Formula  Space group  Case  experimental value  Theory  Average volume per atom [Å^3/atom]
orthorhombic TiBrCl  Fddd  -  -  PBE  22.7
hexagonal Y$_{4}$P$_{2}$O$_{3}$  P$\bar{6}$m2  -  -  LDA  17.2
delafossite CuInO$_{2}$  R$\bar{3}$m  +0.75% biaxial strain in the (11-20) plane  unstrained CuInO2 (R-3m): volume 13.60 Å³/atom (diffraction)  PBE  14.5
orthorhombic CoNi$_{3}$Si$_{8}$  Pmmm  at 10 GPa  -  GFN1-xTB (tight binding)  13.5
BiSb  P63mc  -  -  PBE+D3  41.4
Cu2Al3  P-3m1  +1.6% biaxial strain in the (0001) plane  -  PBEsol  14.9
rhombohedral Li$_{2}$TiTeO$_{6}$  R3  -  -  MACE-MPA-0+D3(BJ) (machine-learned potential)  10.0
cubic BeLa$_{3}$PS$_{4}$  P$\bar{4}$3m  -2% biaxial strain in the (001) plane  -  PBEsol  24.5
orthorhombic CoSe  Cmcm  +2% biaxial strain in the (001) plane  unstrained CoSe (P63/mmc): volume 15.12 Å³/atom (diffraction)  MACE-MPA-0 (machine-learned potential)  15.4
AgZr2  Cmmm  -  AgZr2 (I4/mmm): volume 21.08 Å³/atom (diffraction)  MEAM (force field)  21.1
monoclinic CrTi$_{2}$VC$_{4}$  C2/m  -0.8% biaxial strain in the (100) plane  -  MACE-MPA-0 (machine-learned potential)  9.1
trigonal Ta$_{2}$Mo$_{4}$CN$_{5}$  P3m1  +2% biaxial strain in the (0001) plane  -  MACE-MPA-0 (machine-learned potential)  10.7
Zn4ZrP2As2  P4/mmm  -  -  PBEsol  19.2
monoclinic ordered Ge$_{0.25}$Si$_{0.75}$C  Cm  +2% biaxial strain in the (001) plane  -  GFN1-xTB (tight binding)  12.1
tetragonal BiCo$_{6}$InN$_{2}$  P4/mmm  -  -  PET-OMat-S (machine-learned potential)  11.9
Ba2BiTaO6  P4/mmm  -  -  PBEsol  15.6
WVS₃Te  Pmn2₁, No. 31  -  -  PBE+D3(BJ)  18.7
trigonal WMoSe$_{2}$Te$_{2}$  P3m1  -  -  rev-vdW-DF2  22.9
high-temperature clinoenstatite (MgSiO3)  C2/c  -  MgSiO3 (Pbca): volume 10.41 Å³/atom (diffraction)  PET-OMAD-S (machine-learned potential)  10.9
K2HCl  P4/mbm  -  -  PET-OMAD-S (machine-learned potential)  23.9
orthorhombic Ag$_{4}$Bi  Ccce  -  -  r2SCAN  21.4
orthorhombic TaWN$_{2}$  Pmm2  +0.75% biaxial strain in the (001) plane  -  MACE-MPA-0 (machine-learned potential)  10.4
α-TiAu  -  -  TiAu (Pm-3m): volume 17.23 Å³/atom (diffraction)  SevenNet-l3i5 (machine-learned potential)  17.2
tetragonal BaSrTi$_{2}$O$_{6}$  I4mm  -1% biaxial strain in the (100) plane  -  rigid-ion Morse (force field)  12.3
monoclinic Mg$_{2}$CdGe$_{3}$O$_{6}$  Cm  -  -  PBEsol  14.0
ZrNb3C4  R-3m  -  -  PBEsol  11.4
tetragonal Pb$_{2}$NbTiO$_{6}$  I4mm  -  -  SevenNet-0 (machine-learned potential)  13.3
monoclinic Cu$_{2}$V$_{2}$O$_{7}$  C2/m  -  Cu2V2O7 (Fdd2): volume 12.71 Å³/atom (diffraction)  PBE  15.6
TmFe₂In  Fm3̄m, No. 225  -  -  MACE-MPA-0 (machine-learned potential)  17.8
hexagonal CaZrIr$_{6}$Si$_{4}$  P6/mmm  at 6 GPa  -  PET-OMAD-S (machine-learned potential)  15.3
cubic K  Im$\bar{3}$m  at 4 GPa  K (Im-3m) at ambient pressure: volume 75.62 Å³/atom (diffraction)  revPBE  48.2
Ti2Mo2CN3  Imm2  -  -  MACE-MPA-0 (machine-learned potential)  10.0